Simulation summary

[DFT-PBE] ScZnInO4 (No. 160), biaxial ε∥ = -1%, (0001) plane: V/N = 12.9 Å^3/atom
[DFT (LDA)] zinc-blende GeC, biaxial ε∥ = +1%, (001) plane: V/N = 12.0 Å^3/atom
[DFT-r2SCAN] Ge3C (No. 11): V/N = 17.5 Å^3/atom
[rigid-ion Morse (force field)] tetragonal SrTiO3 (remark: doubtful): V/N = 12.1 Å^3/atom; vs expt.: volume = 11.84 Å³/atom (diffraction)
[DFT-r2SCAN] Ti2PtPdSi4 (No. 6), under 2.5 GPa pressure: V/N = 14.5 Å^3/atom
[DFT-PBEsol] InAuO (No. 111), under 4 GPa pressure: V/N = 18.7 Å^3/atom
[PET-OMAD-S (machine-learned potential)] Mg3Ru2 (No. 213), biaxial ε∥ = -1%, (001) plane: V/N = 16.2 Å^3/atom; vs expt.: unstrained Mg3Ru2 (P4132): volume = 16.63 Å³/atom (diffraction)
[DFT-PBEsol] cubic HgTe (No. 216): V/N = 34.7 Å^3/atom; vs expt.: volume = 33.70 Å³/atom (diffraction)
[DFT-PBEsol] T2-MgAl2C2, biaxial ε∥ = +1.2%, (0001) plane: V/N = 11.6 Å^3/atom; vs expt.: unstrained MgAl2C2 (P-3m1): volume = 11.49 Å³/atom (298 K, diffraction)
[DFT-r2SCAN] Zr2AsN2 (I4/mmm), at 2 GPa: V/N = 16.2 Å^3/atom
[DFT-PBEsol] GeSi2O6 (No. 21), biaxial ε∥ = -1.6%, (010) plane: V/N = 14.7 Å^3/atom
[DFT-PBEsol] rhombohedral Sb, biaxial ε∥ = -0.75%, (10-10) plane: V/N = 29.6 Å^3/atom; vs expt.: unstrained Sb (R-3m): volume = 30.21 Å³/atom (299 K, diffraction)